{"formula": "rock-salt hafnium nitride", "xc": "GGA-PBEsol", "remark": "without LO-TO splitting", "highest Γ-point phonon frequency [cm⁻¹]": 511}
{"formula": "RuPtGa2", "sg": "P4/mmm, No. 123", "xc": "PET-OMat-S (machine-learned potential)", "lowest q = 0 optical phonon frequency ν_opt (minus sign if imaginary) [cm⁻¹]": 65.42}
{"formula": "gamma-titanium aluminide", "sg": "P4/mmm, No. 123", "case": "on the lattice of TiGa", "xc": "r2SCAN meta-GGA", "lowest q = 0 optical phonon frequency ν_opt (minus sign if imaginary) [cm⁻¹]": 300.2}
{"formula": "Pb2SbCl", "sg": "P3m1, No. 156", "xc": "GGA-PBE", "remark": "without LO-TO splitting", "highest Γ-point phonon frequency [cm⁻¹]": 126}
{"formula": "Na3Cl2I", "sg": "P-3m1, No. 164", "case": "+0.8% biaxial strain in the (0001) plane", "xc": "GGA-PBE", "strain perpendicular to the (0001) plane [%]": -0.660}
{"formula": "NaTi2Mn6O13", "sg": "R-3, No. 148", "xc": "PBE+U", "E_form [eV atom⁻¹]": -2.4}
{"formula": "CoNi2Al3", "sg": "P4/mmm, No. 123", "xc": "GGA-PBEsol", "lattice constant a [angstrom]": 2.828, "unit-cell edge length c [angstrom]": 8.733, "density [g/cc]": 6.116, "mean nearest-neighbor separation [angstrom]": 2.469, "distance from nickel to the closest atom in its first coordination shell [angstrom]": 2.477, "largest Ni–ligand distance in the first coordination shell [angstrom]": 2.483}
{"formula": "In7GaP6As2", "sg": "Pm, No. 6", "xc": "RPBE", "computed energy gap [eV]": 0.7}
{"formula": "Pb2SnTiO6", "sg": "P4mm, No. 99", "xc": "GGA-PBEsol", "remark": "without LO-TO splitting", "highest Γ-point phonon frequency [cm⁻¹]": 750}
{"formula": "SbInSe2Te", "sg": "R3m", "xc": "r2SCAN meta-GGA", "computed direct band gap [eV]": 0.389}
{"formula": "AuCuSn8", "sg": "C222, No. 21", "case": "+2% uniaxial strain along [100]", "xc": "GGA-PBEsol", "largest Au–ligand distance in the first coordination shell [angstrom]": 2.917, "mean transverse strain ε_trans [%]": -0.677}
{"formula": "Hf2CSi", "sg": "Pmmn, No. 59", "xc": "GGA-PBEsol", "DOS near E_F (about ±0.2 eV) [states/eV per atom]": 0.260}
{"formula": "ordered Ge0.25Si0.75O2", "sg": "C2, No. 5", "case": "-1.6% uniaxial strain along [100]", "xc": "HSE06@PBE", "computed energy gap [eV]": 6.6}
{"formula": "Bi2STe2", "sg": "R3m, No. 160", "xc": "PBE+D3(BJ)", "computed energy gap [eV]": 0.6, "experiment": "Bi2STe2 (R-3m): band gap = 0.22 eV (polycrystal, from the Seebeck coefficient against temperature)"}
{"formula": "ordered Sn0.125Si0.875", "sg": "P-43m, No. 215", "case": "+1.5% uniaxial strain along [110]", "xc": "GGA-PBEsol", "strain-induced change in total energy [meV atom⁻¹]": 1.991, "tension-positive uniaxial stress [GPa]": 1.957}
{"formula": "BaPbZrNbO6", "sg": "P4mm", "xc": "r2SCAN meta-GGA", "remark": "doubtful: it includes the strain energy of another functional's geometry", "E_form [eV atom⁻¹]": -2.9}
{"formula": "MgBe4Au3", "sg": "R3, No. 146", "xc": "GGA-PBE", "DOS near E_F (about ±0.2 eV) [states/eV per atom]": 0.196}
{"formula": "w-boron nitride", "sg": "P63mc, No. 186", "case": "+1% uniaxial strain along [0001]", "xc": "GGA-PBEsol", "lattice constant a [angstrom]": 2.541, "unit-cell edge length c [angstrom]": 4.247, "density [g/cc]": 3.471, "mean nearest-neighbor separation [angstrom]": 1.561, "distance from nitrogen to the closest atom in its first coordination shell [angstrom]": 1.561, "largest N–ligand distance in the first coordination shell [angstrom]": 1.590, "experiment": "unstrained BN (wurtzite, P63mc): a = 2.55 Å (300 K), density = 3.48 g/cm³ (300 K)"}
{"formula": "In3PSb2", "sg": "I4/mmm, No. 139", "case": "+0.8% uniaxial strain along [100]", "xc": "r2SCAN meta-GGA", "unit-cell edge length c [angstrom]": 17.73, "density [g/cc]": 6.594, "mean nearest-neighbor separation [angstrom]": 2.833, "distance from antimony to the closest atom in its first coordination shell [angstrom]": 2.979, "largest Sb–ligand distance in the first coordination shell [angstrom]": 3.194, "mean transverse strain ε_trans [%]": -0.268}
{"formula": "Nb3W3C2N4", "sg": "Cm", "case": "+2.25% biaxial strain in the (001) plane", "xc": "RPBE", "DOS near E_F (about ±0.4 eV) [states/eV per atom]": 0.189}
{"formula": "Ti2Nb3N5", "sg": "R-3m", "xc": "r2SCAN meta-GGA", "DOS near E_F (about ±0.2 eV) [states/eV per atom]": 0.440}
{"formula": "InSc3O6", "sg": "Cm", "xc": "GGA-PBE", "average volume per atom [Å^3/atom]": 14}
{"formula": "ordered PbTe0.5S0.5", "sg": "P4/mmm, No. 123", "xc": "GGA-PBEsol", "average volume per atom [Å^3/atom]": 30}
{"formula": "Ge2Sc2O5", "sg": "P-3m1, No. 164", "xc": "DFT-LDA", "computed energy gap [eV]": 1.0}